Computed values

PBEsol predicts that Ag6GaSb in Pmm2, orthorhombic (uniaxially strained by -0.75% along [100]) has a volume of 18 Å³/atom. r2SCAN predicts that CaCd2 in P6/mmm, hexagonal has a theoretical band gap of 0.0 eV. PBE predicts that vanadium disilicide in P6422, hexagonal (with the lattice vectors of NbSi2) has a density of states within about 0.2 eV of the Fermi level of 0.612 states/eV per atom. PBEsol predicts that B1 ferrous oxide has a volume of 10 Å³/atom. When FeO (Fm-3m) is measured, the volume is 10.12 Å³/atom (298 K, diffraction). MACE-MPA-0 (machine-learned potential) predicts that TiNb3Co8 in P-4m2, tetragonal ((001) biaxial strain, ε = -0.5%) has an energy relative to the unstrained cell of 0.510 meV/atom and a mean in-plane stress, positive in tension of -1.300 GPa. PBEsol predicts that SrZrNi4P4 in C2/m, monoclinic ((100) biaxial strain, ε = -1%) has a theoretical band gap of 0.0 eV. HSE06@PBE gives a sheet of BiInSb4Te9 (+0.8% biaxial strain in its plane) a theoretical band gap of 0.7 eV. r2SCAN+rVV10 gives FeTaO4 in F222 a net moment of 0.0 μB/atom. PET-OMat-S (machine-learned potential) gives IrNiGe2 in Pmc21, orthorhombic a volume of 15 Å³/atom. PBEsol gives BaPbLaPO6 in F-43m, cubic (+3% biaxial (001) strain at constant perpendicular cell length) a mean distance to the nearest neighbour of 2.051 Å, a shortest distance from P to its first shell of neighbours of 1.730 Å and a longest distance from P to its first shell of neighbours of 1.776 Å. PBEsol predicts that Mg4CdZnO6 in P-3m1, trigonal (uniaxially strained by -1% along [11-20]) has a volume of 10 Å³/atom. EAM (force field) gives WMo2Pt6 in C2/m, monoclinic a bulk modulus of 203 GPa. PBE gives ordered Hf0.75Zr0.25O2 in Pmm2, orthorhombic a volume of 11 Å³/atom. PBEsol gives ZrTaPd2Si4 in Pm, monoclinic a density of states within about 0.2 eV of the Fermi level of 0.333 states/eV per atom. HSE06 gives disodium oxide in Pn-3m, cubic (with the lattice vectors of Ag2O) a theoretical band gap of 2.0 eV. PBEsol gives CaPbZr2O6 in Pmm2, orthorhombic (remark: doubtful) a mean electron mass of 0.89 m_e.